{"formula": "hexagonal Ba3Hg3As2P", "sg": "No. 174", "xc": "PET-OMat-S (machine-learned potential)", "lowest zone-center optical phonon frequency (negative if imaginary) [cm⁻¹]": -75.70}
{"formula": "orthorhombic SiO2", "sg": "No. 20", "case": "(100)-plane biaxial strain: -3%", "xc": "non-SCC DFTB (tight binding)", "volume per atom [Å³ per atom]": 12.9, "expt.": "unstrained SiO2 (C2221): volume = 15.08 Å³/atom (diffraction)"}
{"formula": "tetragonal Li2MnF6", "sg": "No. 136", "xc": "GGA-PBEsol", "remark": "doubtful", "hole effective mass (harmonic mean over directions) [m₀]": 6.723}
{"formula": "Cd2MnSeTe2", "sg": "Imm2", "case": "-2% biaxial strain in the (001) plane", "xc": "HSE", "calculated energy band gap [eV]": 1.40}
{"formula": "WS2", "case": "two-dimensional crystal, +1% uniaxial strain along the shortest lattice vector", "xc": "Stillinger-Weber (force field)", "lowest zone-center optical phonon frequency (negative if imaginary) [cm⁻¹]": 276.4}
{"formula": "hexagonal Ru3Ni", "sg": "No. 187", "case": "(0001)-plane biaxial strain: +2%", "xc": "GGA-PBE", "density of states within about 0.2 eV of the Fermi energy [states/eV per atom]": 1.041, "average v_F [10⁵ m/s]": 3.907, "energy relative to the unstrained structure [meV per atom]": 17.94, "average of the two in-plane principal stresses (tension taken as positive) [GPa]": 10.38}
{"formula": "Sr2SnGeF8", "sg": "P4mm", "xc": "r2SCAN+SOC", "remark": "doubtful", "hole effective mass (harmonic mean over directions) [m₀]": 3.983}
{"formula": "CsBa2AsBr2", "sg": "P-6m2", "case": "+1.5% biaxial strain in the (0001) plane, other dimensions held", "xc": "GGA-PBE", "remark": "doubtful", "one-third of the trace of the high-frequency dielectric tensor": 4.716}
{"formula": "SnSiO4", "sg": "Cmmm", "case": "+1% biaxial strain in the (001) plane", "xc": "GGA-PBEsol", "energy relative to the unstrained structure [meV per atom]": 2.259, "average of the two in-plane principal stresses (tension taken as positive) [GPa]": 3.965}
{"formula": "monoclinic Zn3S2Se", "sg": "No. 8", "case": "-2.4% axial strain along [100] at fixed cross-section", "xc": "r²SCAN", "calculated lowest direct bandgap [eV]": 2.456}
{"formula": "orthorhombic AlNbO4", "sg": "No. 60", "case": "(001)-plane biaxial strain: -2.4%", "xc": "SevenNet-0 (machine-learned potential)", "volume per atom [Å³ per atom]": 10.1}
{"formula": "NbW3S8", "case": "sheet, -1.2% uniaxial strain along a shortest lattice vector", "xc": "GFN1-xTB (tight binding)", "density of states within about 0.2 eV of the Fermi energy [states/eV per atom]": 0.511, "energy relative to the unstrained structure [meV per atom]": 1.380, "uniaxial membrane stress (negative in compression) [N/m]": -1.173}
{"formula": "tetragonal Cd2HgTe3", "sg": "No. 119", "case": "(001)-plane biaxial strain: -2.4%", "xc": "r²SCAN", "energy relative to the unstrained structure [meV per atom]": 5.521, "average of the two in-plane principal stresses (tension taken as positive) [GPa]": -1.016}
{"formula": "rhombohedral Li2ZrWO6", "sg": "No. 146", "case": "(0001)-plane biaxial strain: -1.5%", "xc": "HSE06@PBE", "calculated lowest direct bandgap [eV]": 5.024}
{"formula": "LiCuI2", "sg": "P4/mmm", "xc": "PBEsol+U", "calculated energy band gap [eV]": 0.67}
{"formula": "monoclinic Nb2O5", "sg": "No. 11", "xc": "PBE0@PBE", "calculated lowest direct bandgap [eV]": 5.493, "expt.": "Nb2O5 (orthorhombic T-phase, Pbam): band gap = 3.42 eV (powder, UV-vis spectroscopy)"}